formula & symmetry & case & method & remark & result & observed \\
\hline
Cd$_{2}$HgSe$_{2}$Te & Cm & - & hybrid DFT (HSE06) & - & calculated minimum vertical band gap 0.779 eV & - \\
Cd$_{3}$Be$_{2}$Se$_{4}$Te & R3m & +1% strain applied along the [0001] axis & hybrid DFT (HSE06) & - & lattice parameter along the a axis 4.085 Å; unit cell dimension c 52.43 Å; calculated density 5.250 g/cc; average nearest-neighbor distance 2.478 Å; minimum first-shell distance around Be 2.215 Å; longest Be bond length in the first coordination shell 2.447 Å & - \\
Sn4TeS7 & P3m1 & -1.5% biaxial strain in the (0001) plane & evGW0@r²SCAN & - & calculated minimum vertical band gap 1.714 eV & - \\
SbAs & Pmma & ordering with Pmma symmetry, 33% of pairs unlike & HSE12s & - & calculated band-gap energy 0.00 eV & SbAs (R3m): band gap 0 eV (metallic, no gap) \\
Pt$_{5}$Se$_{6}$Te$_{4}$ & P$\bar{3}$m1 & +1.5% strain applied along the [1$\bar{1}$00] axis & rVV10 & - & atomic volume 23.6 A^3/atom & - \\
Sn$_{4}$PbSe$_{5}$ & I4/m & -1.2% strain applied along the [100] axis & DFT (r2SCAN) & - & atomic volume 27.6 A^3/atom & - \\
YZr4TiGe4 & P4/m & - & SevenNet-l3i5 (machine-learned potential) & - & bulk modulus B$_{0}$ 120 GPa & - \\
WVRe2Te8 & Imm2 & - & r²SCAN+rVV10 & - & calculated density 8.781 g/cc; average nearest-neighbor distance 2.693 Å; lattice parameter along the a axis 3.625 Å; b-axis length 27.10 Å; unit cell dimension c 6.269 Å; average nearest-neighbor distance at the 6-coordinate V site 2.697 Å & - \\
CdCoO2 & P4/mmm & - & rSCAN & doubtful: it includes the strain energy of another functional's geometry & heat of formation -0.98 eV/atom & - \\
BaSnO3 & R-3 & at 20 GPa & hybrid DFT (HSE06) & - & calculated minimum vertical band gap 5.374 eV & BaSnO3 (cubic perovskite, Pm-3m) at ambient pressure: smallest direct gap 3.57 eV (single crystal, 300 K, STEM-EELS) \\
C$_{3}$H$_{9}$ISn & P2$_{1}$/m & - & PET-OMAD-S+D3(BJ) (machine-learned potential) & - & heat of formation -0.19 eV/atom & - \\
NbCo$_{3}$Si$_{5}$ & I$\bar{4}$m2 & - & PET-OMat-S (machine-learned potential) & - & single-crystal elastic constant C44 44.60 GPa; Poisson's ratio from the Hill-averaged bulk and shear moduli 0.347; longitudinal wave speed c$_{L}$ in a polycrystal 6.662 km/s; polycrystalline shear wave velocity 3.228 km/s; Debye temperature from elastic constants 451.2 K & - \\
BaVMnP2 & C2 & - & DFT (PBEsol) & - & total magnetic moment per atom 0.36 μB/atom & - \\
Ba2ZrSnO6 & P4/mmm & - & DFT (PBEsol) & without LO-TO splitting & highest-frequency Γ mode without LO–TO splitting 714 cm^-1 & - \\
Cd$_{2}$RhAl$_{3}$ & R$\bar{3}$m & P = 10 GPa & DFT (PBEsol) & - & single-crystal elastic constant C33 284.6 GPa; single-crystal elastic constant C44 63.75 GPa; Poisson's ratio from the Hill-averaged bulk and shear moduli 0.317; longitudinal wave speed c$_{L}$ in a polycrystal 5.657 km/s; polycrystalline shear wave velocity 2.929 km/s; Debye temperature from elastic constants 391.5 K & - \\
Ag$_{8}$Ga & I4/mmm & fixed Ag$_{8}$Pb cell & DFT (PBEsol) & - & modulus of rigidity (Hill average) 20.80 GPa; polycrystalline Young's modulus (Hill) 57.13 GPa; single-crystal elastic constant C11 111.8 GPa; single-crystal elastic constant C12 47.46 GPa; single-crystal elastic constant C13 66.25 GPa; single-crystal elastic constant C33 94.29 GPa & - \\
LaRhP & P63/mmc & - & vdW-DF3-opt2 & - & atomic volume 20.4 A^3/atom & - \\
Pt$_{6}$GeSi$_{2}$ & Fmmm & - & DFT (PBEsol) & - & DOS near E$_{F}$ (about ±0.4 eV) 0.273 states/eV per atom & - \\
β-GaS & P63/mmc & at 2 GPa & HSE06+D3 & - & atomic volume 20.6 A^3/atom & GaS (P63/mmc) at ambient pressure: volume 21.57 Å³/atom (diffraction) \\
Ca$_{2}$IrInO$_{6}$ & C2/m & - & DFT (r2SCAN) & doubtful: it includes the strain energy of another functional's geometry & heat of formation -2.07 eV/atom & - \\
Hf$_{2}$ZrSnTe$_{6}$S$_{2}$ & P2/m & - & hybrid DFT (HSE06) & - & calculated band-gap energy 0.00 eV & - \\
perovskite-type CeRh$_{3}$B & - & - & DFT (PBEsol) & - & longitudinal wave speed c$_{L}$ in a polycrystal 5.263 km/s; polycrystalline shear wave velocity 2.440 km/s; Debye temperature from elastic constants 334.9 K & - \\
InGa$_{2}$AlAs$_{4}$ & Pm & +0.75% strain applied along the [100] axis & PET-OMat-S (machine-learned potential) & - & atomic volume 25.3 A^3/atom & - \\
Pb$_{3}$SnS$_{2}$Se$_{2}$ & Pmm2 & - & DFT (PBEsol) & - & heat of formation -0.51 eV/atom & - \\